Q: What does AM05 give for orthorhombic InCr2B2 (space group Cmmm, No. 65) (ε_[010] = +4.5%, uniaxial)?
A: The calculated band gap is 0.0 eV.

Task: estimate the r2SCAN0+SOC result for orthorhombic strontium orthoplumbate (space group Pbam, No. 55).
Answer: calculated band gap 3.6 eV
In experiments on it, the optical gap is 1.75 eV (roughly, at room temperature, by diffuse reflectance, on a powder).

Task: estimate the HSE06 hybrid DFT result for tetragonal Lu2YMgO (space group P4/mmm, No. 123).
Answer: calculated band gap 0.0 eV

Task: estimate the DFT-LDA result for CdZn5S4Te2 (space group P3m1).
Answer: calculated band gap 0.0 eV

Q: What does HSE06 hybrid DFT give for orthorhombic lead titanium oxide (space group Imma, No. 74)?
A: The calculated band gap is 2.7 eV.

Q: What does r2SCAN+SOC give for rhombohedral Ge7Si (space group R3m, No. 160)?
A: The calculated band gap is 0.5 eV.

Task: estimate the HISS result for orthorhombic Ta3ZrGe2 (space group Fmm2, No. 42).
Answer: calculated band gap 0.0 eV

Task: estimate the PBEsol0 result for tetragonal AlB2N3 (space group I-4m2, No. 119) (P = 3 GPa).
Answer: calculated band gap 5.2 eV

Task: estimate the r2SCAN meta-GGA result for rhombohedral TiLiNaTeO6 (space group R3, No. 146).
Answer: calculated band gap 3.3 eV

Q: What does PBEsol+D3(BJ) give for rhombohedral BSiPN4 (space group R3, No. 146)?
A: The calculated band gap is 4.1 eV.

Task: estimate the HSE03 result for TiTa2Ge6 (space group C222).
Answer: calculated band gap 0.0 eV

Q: What does r2SCAN meta-GGA give for tetragonal In2Ba3O6 (space group I4/mmm, No. 139) (biaxial ε∥ = -1%, (110) plane)?
A: The calculated band gap is 1.4 eV.
Experiment gives unstrained In2Ba3O6 (tetragonal, I4/mmm) a band gap of 2.8 eV (powder).